First-principles data

Formula	Space group	System	Method	Remark	Result	lab value
ordered Zr0.5Ti0.5N	P4/nmm	2 + 2 superlattice	DFT (PBE)	-	atomic volume 11 Å³ per atom	-
W-V compound WV2	Fd-3m	-	DFT (r2SCAN)	-	isotropic Poisson ratio (VRH) 0.323; polycrystalline longitudinal sound velocity 5.833 km/s; v_t (polycrystal) 2.984 km/s; Debye temperature from elastic wave velocities 411.9 K	-
B2 TiRu	Pm-3m	-	SevenNet-0 (machine-learned potential)	-	bulk modulus B 212 GPa	-
B2AsSb	R3m	+1.5% biaxial strain in the (11-20) plane	DFT (PBEsol)	without LO-TO splitting	top zone-centre optical mode 650 cm^-1	-
NbIr	P4/mmm	-	DFT (PBE)	-	atomic volume 16 Å³ per atom	volume = 15.65 Å³/atom (diffraction)
LaScO3	P-6m2	at 3 GPa	rev-vdW-DF2	-	calculated E_gap 1.5 eV	LaScO3 (Pnma) at ambient pressure: band gap = 6.0 eV (onset of optical conductivity)
Ti2VCN2	I4mm	-	PET-OMAD-S (machine-learned potential)	-	softest optical mode frequency at q = 0 (negative if unstable) 192.7 cm^-1	-
ordered Sn0.125Si0.875	R3m	on the lattice of GeSi7	DFT (PBE)	-	near-Fermi-level density of states (DOS, window half-width ≈ 0.2 eV) 0.067 states/eV per atom	-
ordered CdTe0.5Se0.5	Cm	-	PET-OMAD-S (machine-learned potential)	-	Voigt–Reuss–Hill shear modulus 13.74 GPa; E_VRH 37.41 GPa; highest zone-center phonon frequency of the computed cell 173.7 cm^-1; excess enthalpy over a mechanical mixture of P63mc CdSe and P63mc CdTe 14.60 meV/atom; isotropic Poisson ratio (VRH) 0.361; polycrystalline longitudinal sound velocity 3.315 km/s	-
potassium nitrate-III	-	at 16 GPa	DFT (PBEsol)	without LO-TO splitting	top zone-centre optical mode 1404 cm^-1	-
Sr5Pb3	I4/mmm	-	DFT (PBE)	-	Voigt–Reuss–Hill shear modulus 13.07 GPa; E_VRH 32.46 GPa; highest zone-center phonon frequency of the computed cell 155.4 cm^-1; isotropic Poisson ratio (VRH) 0.242; polycrystalline longitudinal sound velocity 2.605 km/s; v_t (polycrystal) 1.520 km/s	-
ZrTiC (zirconium titanium carbide)	R3m	-	DFT (PBE)	-	formation energy per atom -0.7 eV per atom	-